r²SCAN gives LaScMnGe₂ (I4̄m2, no. 119) an average volume of lanthanum atoms by Bader partitioning of 23.6 Å³, an average volume of scandium atoms by Bader partitioning of 12.1 Å³, an average volume of manganese atoms by Bader partitioning of 18.2 Å³ and an average volume of germanium atoms by Bader partitioning of 27.5 Å³.
r²SCAN predicts that AgCo₂Te₄ (Fd3̄m, no. 227) has a zz component of the Ag electric-field-gradient tensor in its principal axis system of 0.00 ×10²¹ V/m², a zz component of the Co electric-field-gradient tensor in its principal axis system of -0.70 ×10²¹ V/m², a cobalt electric field gradient (EFG) asymmetry parameter of 0.00, a Co quadrupolar coupling constant CQ (absolute value) of 7.13 MHz, a highest zero-field quadrupole resonance frequency of the Co nuclei of 1.53 MHz and a zz component of the Te electric-field-gradient tensor in its principal axis system of 5.28 ×10²¹ V/m².
r²SCAN gives ZrNb2Co9 (R-3m) a Nb quadrupolar coupling constant CQ (absolute value) of 41.8 MHz and a highest zero-field quadrupole resonance frequency of the Nb nuclei of 6.97 MHz.
r2SCAN+U+rVV10 gives FeRu₂(CO)₆Cl₆·3H₂O (P1̄, no. 2) a ΔEf of -0.99 eV atom⁻¹.
r2SCAN+rVV10 gives SrPu₂Se₄ (Cmcm, no. 63) an energy separation between the spin-up and spin-down valence band maxima of 0.00 eV and a conduction band edge splitting ΔEc between spin channels of 0.18 eV.
r²SCAN gives Ca₆N₃HBr₂ (P3̄m1, no. 164) a zz component of the H electric-field-gradient tensor in its principal axis system of 0.007 ×10²¹ V/m², a hydrogen electric field gradient (EFG) asymmetry parameter of 0.00, a H quadrupolar coupling constant CQ (absolute value) of 0.0005 MHz, a highest zero-field quadrupole resonance frequency of the H nuclei of 0.0003 MHz, a zz component of the Br electric-field-gradient tensor in its principal axis system of 10.9 ×10²¹ V/m² and a bromine electric field gradient (EFG) asymmetry parameter of 0.00.
r²SCAN gives Sc₄Ga₃Sn (Pmm2, no. 25) an unscreened plasma energy of the conduction electrons of 3.11 eV, a minimum unscreened plasma energy over polarizations of 2.55 eV, a lowest bulk plasmon energy of 14.09 eV, an opaque-surface solar absorptance α_sol of 50 %, a light transmittance τv of a 10 nm layer of 33 % and a hyperbolic bandwidth of 0.00 eV.
r2SCAN+rVV10 shifted to the HSE06 gap gives RbRe₂O₂F₉ (P2/c, no. 13) a RI (long-wavelength limit) of 1.68, a high-frequency dielectric constant of 2.81, a real part of the complex refractive index at 589 nm of 1.70, a Δn (long-wavelength limit) of 0.122, a birefringence at 589 nm of 0.130 and an Abbe value of 40.
r2SCAN+rVV10 predicts that C₄H₁₂N₂O₈P₂Zn₂ (P1̄, no. 2) has an elastic tensor component C45 of 0.7 GPa, an elastic tensor component C46 of 5.5 GPa and an elastic tensor component C56 of -5.2 GPa.
r2SCAN+U gives RbLiUCl₆ (P3̄1c, no. 163) an effective valence band density of states (300 K) of 1.6e+21 cm^-3, a spacing between the uppermost valence band and the next one of like spin of 0.00 eV and a splitting between the highest spin-up and highest spin-down valence states of 1.53 eV.
r²SCAN predicts that Rb2SrCeO4 (P2/m) has a shear modulus of elasticity of 37.7 GPa, a tensile modulus of 95.9 GPa, a Poisson's ratio of 0.27, a mass per unit volume of 5.12 g/cm3, a bulk modulus (K) of 69.2 GPa and a universal anisotropy of 0.60.
r²SCAN gives AgNbO3 (R3c) a volume of 12.3 Å3/atom. Experimentally, AgNbO3 (Pbcm) has a volume of 12.15 Å³/atom (292 K, diffraction).
r²SCAN gives Ti₂Ni₃In₂ (R3̄m, no. 166) a ΔEf of -0.32 eV atom⁻¹.
r²SCAN gives RbDy(SeO₄)₂ (P3̄, no. 147) a dNN(Se–O) of 1.61 angstrom, a dNN(Dy–O) of 2.24 angstrom and a dNN(Rb–O) of 3.19 angstrom.
r²SCAN predicts that LiFeAlH₆ (P6₃, no. 173) has an energy spacing of the two uppermost valence bands of 0.00 eV.
r²SCAN predicts that Ag13Al5 (Pm) has an electronic density of states at the Fermi level N(EF) of 0.22 per eV per atom.
r²SCAN predicts that MgNi₄Si₆ (I4̄2m, no. 121) has an interband contribution to ε2 at 0.5 eV of 60, an interband contribution to ε2 at 0.75 eV of 82, an interband contribution to ε2 at 1 eV of 40, an interband contribution to ε2 at 1.25 eV of 26, an interband contribution to ε2 at 1.5 eV of 16 and an interband contribution to ε2 at 2 eV of 12.
r2SCAN+rVV10 gives Mg₄SnSe₆ (Cc, no. 9) a ΔEf of -1.09 eV atom⁻¹.
r²SCAN gives LaFe₂SiN (Cmcm, no. 63) a volume scaling exponent of the magnetic moment of 0.83 and a bulk modulus (K) of 131 GPa.
r2SCAN+rVV10 shifted to the HSE06 gap gives Tl₂O (R3̄m, no. 166) an ordinary refractive index at 589 nm of 2.96 and a c-axis refractive index at 589 nm of 2.95.
r²SCAN predicts that La₃SiN₄F (Pnma, no. 62) has a bulk modulus B of 136 GPa.
r2SCAN shifted to the HSE06 gap predicts that Rb2TbHoO4 (P2/m) (remark: 4f levels left out) has a direct-transition absorption onset at α = 1 × 10⁴ cm⁻¹ of 5.22 eV, a computed excess of the optical onset over the energy gap of 0.18 eV, a direct-transition absorption onset at α = 10 × 10⁴ cm⁻¹ of 5.53 eV, a 589 nm absorption coefficient due to k-conserving transitions of 0.00 per μm and a limiting efficiency of a 0.5-micrometre-thick solar cell based on the direct absorption spectrum of 0.0 %.
r2SCAN+rVV10 predicts that FrCeS₂ (P6₃/mmc, no. 194) has a conduction-band density-of-states effective mass of 0.96 m_0, an effective density of states in the conduction band at 300 K of 2.4e+19 cm^-3, an energy distance to the next-lowest conduction band with the same spin orientation of 0.13 eV, an opposite-spin CB edge relative to the overall CB minimum of 0.13 eV, a hole eff. mass of 38 m_0 and a valence-band density-of-states effective mass of 20 m_0.
r2SCAN+U gives Ca2CrO3(PO4) (Cm) an average volume of calcium atoms by Bader partitioning of 12.4 Å³, an average volume of chromium atoms by Bader partitioning of 7.6 Å³, an average volume of phosphorus atoms by Bader partitioning of 2.8 Å³ and an average volume of oxygen atoms by Bader partitioning of 16.6 Å³.